Task: estimate the optB86b-vdW result for PdSe2I (Pmma).
Answer: volume per atom 24.6 A^3/atom

Q: What does the RPA on formation and cohesion (on r2SCAN's orbitals) give for alpha-Ti₃AlC₂ (remark: from hcp Ti)?
A: The formation energy in the random phase approximation is -0.825 eV/atom.

Q: What does PBEsol give for the (221) surface of LiPtAl2 (Fm-3m)?
A: The surface energy per unit area is 1.38 J/m2.

Task: estimate the r2SCAN result for Li₃V₅O₈ (R3̄m, #166).
Answer: shear modulus of elasticity 88 GPa and elastic modulus (E) 222 GPa

Q: What does r2SCAN give for ordered In₀.₇₅Al₀.₂₅P (I4̄2m, #121)?
A: The ρ is 4.23 g/cm^3, the E_hull (compound itself excluded from the hull) is 3 meV per atom and the cohesive energy E_c is 3.51 eV/atom.

Task: estimate the r2SCAN+rVV10 result for Si2BP (P2221).
Answer: volume per atom 15.4 A^3/atom

Q: What does r2SCAN give for K₂Si₄O₉ (P6₃/m, #176)?
A: The volume per atom is 12.0 A^3/atom.
As measured, it has a volume of 12.00 Å³/atom (diffraction).

Task: estimate the r2SCAN result for Rb₅Au₂Bi (I4/mcm, #140).
Answer: magnetic moment per atom 0.00 Bohr magnetons per atom